[r2SCAN+U+rVV10] CuMnBr4 (No. 2): volume = 24.5 Å³/atom
[DFT (r2SCAN)] GdRe2SiC (Cmcm): volume = 15.6 Å³/atom
[DFT (r2SCAN)] Be7P2Se4 (No. 115): volume = 15.6 Å³/atom
[DFT (r2SCAN)] Lu2Ni9AlH (Amm2): volume = 12.3 Å³/atom
[DFT (r2SCAN)] Gd2NiPt (No. 225): volume = 20.8 Å³/atom
[r2SCANh] LuHfSbO6 (No. 150): volume = 12.5 Å³/atom
[DFT (r2SCAN)] NbBeSi (No. 194): volume = 12.9 Å³/atom
[HSEsol] ordered Ba0.5Ca0.5O (No. 194): volume = 16.4 Å³/atom
[DFT (r2SCAN)] BaLa2MnS5 (No. 140): volume = 24.7 Å³/atom [experiment: volume = 24.61 Å³/atom (diffraction)]
[r2SCAN+rVV10] CuAlSi2P4 (I-4): volume = 18.3 Å³/atom
[DFT (r2SCAN)] Sc3Nb2N6 (C2/m): volume = 11.7 Å³/atom
[DFT (r2SCAN)] SrCuMn2O6 (No. 12): volume = 12.9 Å³/atom